Computed values

Calculations on ZrCaO3 [P4mm] (using the PbZrO3 cell parameters) with HSE06@PBE yield a calculated min. direct gap of 5.466 eV.

In experiments on unstrained PbCl2 (orthorhombic, Pnma), the band gap is 4.86 eV (5 K, from n=1 and n=2 excitons, assumed hydrogenic, exciton series). Calculations on orthorhombic PbCl2 (+2.25% (010) biaxial strain, out-of-plane dimension fixed) with PBE0@PBE yield a calculated min. direct gap of 5.687 eV.

With GW (G₀W₀@PBE), we obtain for Ga2InN3 [I-4m2] (uniaxial strain ε = -2% along [001]) a calculated min. direct gap of 1.500 eV.

Calculations on GeSiO4 [I41md] (+1.5% uniaxial strain along [001]) with PBE0@PBE yield a calculated min. direct gap of 5.582 eV.

With DFT (PBEsol), we obtain for CdBa3F8 [Pm] (under uniaxial strain of +2.4% in the [100] direction, other dimensions fixed) a calculated min. direct gap of 4.661 eV.

Calculations on TlScSe2 [R-3m] with r2SCAN meta-GGA yield a calculated min. direct gap of 1.428 eV.

Calculations on ZrGe3Si2N8 [C2] (+3% (001) biaxial strain, out-of-plane dimension fixed) with DFT-LDA yield a calculated min. direct gap of 1.542 eV.

Calculations on a 2D sheet of InBi3Te6 with HSE06@PBE yield a calculated min. direct gap of 1.443 eV.

Calculations on Li2TaNbS6 [R3] (-1% biaxial strain in the (0001) plane) with optB86b-vdW yield a calculated min. direct gap of 0.899 eV.

With HSE06@PBE, we obtain for Mg3CdO4 [Cm] (at 6 GPa) a calculated min. direct gap of 3.088 eV.

Calculations on SnGeSi2O8 [Pmmm] with HSE06@PBE yield a calculated min. direct gap of 4.053 eV.

As measured, unstrained Rb3Sb (β, Fm-3m) has a band gap of 1.0 eV. Calculations on Rb3Sb [P6_3/mmc] (using the K3Sb cell parameters) with HSE06@PBE yield a calculated min. direct gap of 1.001 eV.

Experiment gives MgZnO2 (alloy, P63mc) a band gap of 4.5 eV (film). With PBE0@PBE, we obtain for MgZnO2 [P4/mmm] (+3% biaxial strain in the (001) plane) a calculated min. direct gap of 4.897 eV.

With HSEsol, we obtain for ScInO3 [R32] a calculated min. direct gap of 4.681 eV.

As measured, unstrained GeO2 (rutile, P42/mnm) has a band gap of 4.68 eV. Calculations on GeO2 [C2/c] (-0.8% biaxial strain in the (001) plane) with DFT (PBE) yield a calculated min. direct gap of 3.432 eV.

With DFT-LDA, we obtain for Al4Te2SeS [P3m1] a calculated min. direct gap of 1.022 eV.

With PBE0, we obtain for Ti2BaO5 [C2] (under biaxial strain of -1.2% in the (100) plane) a calculated min. direct gap of 4.801 eV.

In the lab, unstrained CdTe (cubic, F-43m) shows a band gap of 1.45 eV. With DFT (PBE), we obtain for zinc-blende CdTe [F-43m] (under biaxial strain of -0.5% in the (110) plane) a calculated min. direct gap of 0.527 eV.

With LAK, we obtain for 4H-Ge a calculated min. direct gap of 0.171 eV.

Experimentally, unstrained ZrO2 (monoclinic, P21/c) has a smallest direct gap of 5.3 eV (electron energy loss spectroscopy). Calculations on m-ZrO2 (under biaxial strain of -3% in the (001) plane) with DFT (PBE) yield a calculated min. direct gap of 3.991 eV.

Calculations on α-Bi2SeO5 with PBE+D3(BJ) yield a calculated min. direct gap of 2.940 eV.

Experimentally, Cd0.5Zn0.5S0.5Se0.5 (wurtzite, P63mc) has a band gap of 2.43 eV (film, 300 K, optical transmission). Calculations on ZnCdSSe [Pmm2] with DFT (PBE) yield a calculated min. direct gap of 0.881 eV.

Calculations on a 2D sheet of MoWS2Se2 (+2.25% in-plane biaxial strain) with DFT (PBEsol) yield a calculated min. direct gap of 1.406 eV.

Measurements on PbSe (rocksalt, Fm-3m) at ambient pressure find a smallest direct gap of 0.29 eV (300 K, direct). Calculations on PbSe [Cmcm] (at 1 GPa) with HSE06@PBE (remark: doubtful: the k-points may have missed a band edge, or a crossing of bands) yield a calculated min. direct gap of 1.086 eV.